First-principles data

At the PBE+D3(BJ) level, a sheet of Cd2SbPS6 in Cm (1 layer) shows a mean electron effective mass of 0.22 m_e. At the PBE level, L10 NiFe(110) (t_film = 7.1 Å) shows a density of states within about 0.2 eV of the Fermi level of 1.118 states/eV per atom and a largest spin moment on one atom of 2.930 μB. At the PET-MAD-S 1.6 (machine-learned potential) level, rutile MgF2(110) in P42/mnm (t_film = 13.1 Å) shows a surface energy of 0.77 J/m2. According to PET-OMat-S (machine-learned potential), NiH(110) in Fm-3m (t_film = 21.1 Å) has a surface energy of 1.50 J/m2. According to PBE, ordered Si0.5Ge0.25Sn0.25(11-20) in R3m (4.1 Å layer with hydrogen surface passivation) has an electron affinity of 3.10 eV. According to LDA (VWN), Ru3Ga(0001) in P63/mmc (t_film = 10.8 Å) (remark: doubtful: it includes the strain energy of another functional's geometry) has a surface energy of 2.10 J/m2. At the r2SCAN+D3(BJ) level, alpha-Ga2O3(0001) (t_film = 9.0 Å) shows an ionization energy of 7.06 eV. At the PBE+D3(BJ) level, P substituting for S in TaMoS2Se2 in P-6m2 (1 in 8) shows a substitution energy of 2.13 eV. According to PBEsol, a neutral Co antisite on the Ag site (CoAg) in CoAgAl2 in P4/mmm (-2.4% biaxial strain in the (001) plane of the ordered structure, 32-atom supercell, referenced to the pure elements) has a formation energy of -0.12 eV. According to PBEsol, C replacing N (CN) (site 1 of 3) in ordered Sc0.6In0.4N in C2/m (1 of 15 replaced) has a substitution energy of 3.87 eV. In the lab, MgTe (P63mc) shows a volume of 33.00 Å³/atom (diffraction). At the PET-OMAD-S+D3(BJ) (machine-learned potential) level, wurtzite MgTe shows a volume of 32.0 Å³/atom. At the PBE level, the (11-20) surface of SnSi5 in P3m1 (4.0 Å film, hydrogen-capped) shows an ionization energy of 5.11 eV. At the PBE level, Au replacing Pt (AuPt) (next to 4 Fe, 4 Ni and 4 Pt) in Fe2Pt3PdNi2 in Cmmm (x_Au = 8.33%) shows a lattice constant a of 7.357 Å, a lattice constant b of 7.713 Å, a lattice constant c of 3.888 Å, a mean distance from the doped site to its 12 nearest neighbours of 2.727 Å and a change in volume per atom of 0.485 %. According to PBE, the (110) surface of MnCo3 in Pmmm (8.1 Å film) has a work function of 4.68 eV. According to LDA (VWN), a thin (101)-oriented layer of MoCo (~8 Å slab cut parallel to the {111} planes of the cubic parent structure) has a density of states within about 0.2 eV of the Fermi level of 1.271 states/eV per atom. At the PBEsol level, Li2NbBiO6 in R-3 shows a static dielectric constant of 39.0.